Zn3N2 (space group P6/mmm) / r²SCAN / calculated minimum direct band gap 0.41 eV [measured: Zn3N2 (cubic anti-bixbyite, Ia-3): band gap 1.2 eV (film, optical transmittance and reflectance)]
B3O4F (space group Pna21, #33) / r²SCAN / calculated minimum direct band gap 9.36 eV
Na4VO4F (space group P21) / r²SCAN / magnetic moment 0.00 Bohr magnetons per atom
La2LiSbN4 (space group I-4, #82) / r²SCAN+rVV10 / mass per unit volume 6.22 g cm⁻³ / energy above the lowest-energy combination of other phases 205 meV atom⁻¹ / atomization energy per atom 4.77 eV atom⁻¹
Rh5Co3Fe8 (space group Pm-3m, #221) / r²SCAN / ΔEf -0.20 eV atom⁻¹
OsO2 (space group P-31m) / PBEsol / average volume per atom 10.3 Å³/atom [measured: OsO2 (P42/mnm): volume 10.75 Å³/atom (diffraction)]
ZrGe2 (space group Cmcm, #63) / PBE / average volume per atom 18.5 Å³/atom [measured: volume 17.78 Å³/atom (diffraction)]
SnK2As2 (space group Ibam, #72) / r²SCAN+rVV10 / mass per unit volume 3.48 g cm⁻³ / energy above the lowest-energy combination of other phases 14 meV atom⁻¹ / atomization energy per atom 2.82 eV atom⁻¹
NiZn2F6 (space group P-31m, #162) / r²SCAN+rVV10 / rigidity modulus 44 GPa / Young's modulus 117 GPa
FeYGe2 (space group Cmcm, #63) / r²SCAN / average volume per atom 18.3 Å³/atom
Rb2OsTaO6 (space group Fm-3m) / r²SCAN / magnitude of the spin polarization at the Fermi level 0.0 %
PbPt2Nd (space group P63/mmc, #194) / r²SCAN / mass per unit volume 13.94 g cm⁻³ / energy above the lowest-energy combination of other phases 54 meV atom⁻¹ / density of states at the Fermi energy 0.49 per eV per atom
delafossite RhAgO2 / r²SCAN+rVV10 / ΔEf -0.74 eV atom⁻¹
Rh3TiHf9Si (space group P63/mmc, #194) / the learned potential PET-MAD, at its own relaxed structure and not DFT's / MLIP-relaxed volume 19.11 Å³/atom / MLFF-predicted E_form after MLFF relaxation -0.494 eV atom⁻¹ / energy relative to competing phases from a machine-learning potential at its own optimized geometries 98 meV atom⁻¹
ZrRb2Se3 (space group C2/c, #15) / HSEsol / average volume per atom 33.8 Å³/atom
RbRu2As2 (space group I4/mmm) / r²SCAN / rigidity modulus 23 GPa / Young's modulus 60 GPa
Gd2SnGe2 (space group P4/mbm) / r²SCAN / ΔEf -0.76 eV atom⁻¹
ZnCo2Mn3Sb3 (space group Imm2, #44) / r²SCAN / magnetic moment 1.34 Bohr magnetons per atom
AgLuS2 (space group I41md, #109) / HSE06 / ΔEf -1.46 eV atom⁻¹
UO2 (space group Cmc21) / r²SCAN+U / ΔEf -3.47 eV atom⁻¹ [measured: UO2 (Fm-3m): formation enthalpy -259 kcal/mol (298 K)]
Al2BeC2 (space group R-3m, #166) / PBE / ΔEf -0.09 eV atom⁻¹
InCsI4 (space group F222, #22) / PBE / mass per unit volume 1.44 g cm⁻³ / energy above the lowest-energy combination of other phases 34 meV atom⁻¹ / atomization energy per atom 2.27 eV atom⁻¹
CuOHF (space group P21/c, #14) / r²SCAN / magnetic moment 0.00 Bohr magnetons per atom
GdAuIn (space group P-62m) / r²SCAN / bulk modulus B 90 GPa